Computed values

At the rVV10 level, FeSnPb<sub>2</sub>O<sub>6</sub> (R-3) (R-3 site ordering, fraction of unlike pairs = 100%) (remark: doubtful) shows a mean atomic volume of 15.5 Å³ per atom.
According to MACE-MPA-0 (machine-learned potential), Li<sub>2</sub>RhO<sub>3</sub> (Immm) has a formation energy of -1.50 eV per atom.
At the DFT (r2SCAN) level, Cs<sub>2</sub>FeF<sub>6</sub> (P-3m1) (↑↓↑↓ spin stacking of (0001) planes) (remark: doubtful: it includes the strain energy of another functional's geometry) shows an E − E<sub>FM</sub> (reference started ferromagnetic) of 68.69 meV per Fe atom.
At the PET-MAD-S 1.6+D3(BJ) (machine-learned potential) level, Ge3Si3N8 (C2) shows an isotropic shear modulus μ (Hill approximation) of 133.1 GPa, an E<sub>Hill</sub> of 338.3 GPa, a ν (Hill average) of 0.271, a theoretical Vickers hardness (H<sub>v</sub>, empirical model) of 20.10 GPa, a polycrystalline longitudinal sound velocity of 9.405 km/s and a polycrystalline shear wave velocity of 5.273 km/s.
At the WC level, CaCoPtSi<sub>2</sub> (I-4m2) shows a net magnetic moment μ of 0.12 Bohr magnetons per atom.
According to DFT (r2SCAN), NbCu2 (Immm) has a softest optical mode frequency at q = 0 (negative if unstable) of 130.4 cm^-1.
According to AK13, BaNiO₂ (barium nickel oxide) (Cmcm) (+1.6% biaxial strain in the (100) plane) (remark: doubtful) has a CBM effective mass of 2.23 mₑ.
At the DFT-PBEsol level, KIn2TiCl6 (R3) (-3% uniaxial strain along [1-100]) shows a calculated band gap E<sub>g</sub> of 0.00 eV.
At the hybrid DFT (HSE06) level, B2 ScRh (remark: doubtful: it includes the strain energy of another functional's geometry) shows a formation energy of -1.27 eV per atom. Experiment gives ScRh (Pm-3m) a formation enthalpy of -189 kJ/mol.
At the PET-OMat-S (machine-learned potential) level, HfMo<sub>5</sub> (Cmmm) shows a formation energy of -0.05 eV per atom.
According to DFT (r2SCAN), BaMg<sub>2</sub>AgSi (I4mm) ((001)-plane biaxial strain: +1%) (remark: doubtful: the average over energy may be far from the value at the Fermi level itself, and can even change the other way) has an electronic density of states near the Fermi level (within about 0.2 eV) of 0.419 states/eV per atom.
According to optPBE-vdW, C<sub>22</sub>F<sub>14</sub> (C2/m) (pressure: 8 GPa) has a calculated band gap E<sub>g</sub> of 1.98 eV. In experiments on C22F14 (P21/c), the optical gap is 1.78 eV (film, spectroscopic ellipsometry).